Calculated properties

PET-OMAD-S (machine-learned potential) predicts that GaBPSb (R3m) has an atomic volume of 18.9 Å³ per atom.
DFT (LDA) predicts that Fe (I4/mmm) (+1.6% uniaxial strain along [100]) has an atomic volume of 10.1 Å³ per atom. Experiment gives unstrained Fe (Im-3m) a volume of 11.73 Å³/atom (diffraction).
DFT (PBEsol) predicts that ZrTiN₂ (Cmmm) has an atomic volume of 10.6 Å³ per atom.
PW91 predicts that KPb2SbF2 (P-6m2) (at 2 GPa) has an atomic volume of 24.6 Å³ per atom.
LAK gives LaPt₅ (P6/mmm) an atomic volume of 19.5 Å³ per atom. Experiment gives it a volume of 18.42 Å³/atom (diffraction).
DFT (LDA) predicts that KLaTi₂O₆ (P4/mmm) has an atomic volume of 11.5 Å³ per atom.
Stillinger-Weber (force field) predicts that Cd₂SeTe (R3m) (+2% biaxial strain in the (0001) plane) has an atomic volume of 31.5 Å³ per atom.
DFT (PBE) predicts that Nb₂WCrN₂ (P4mm) has an atomic volume of 11.9 Å³ per atom.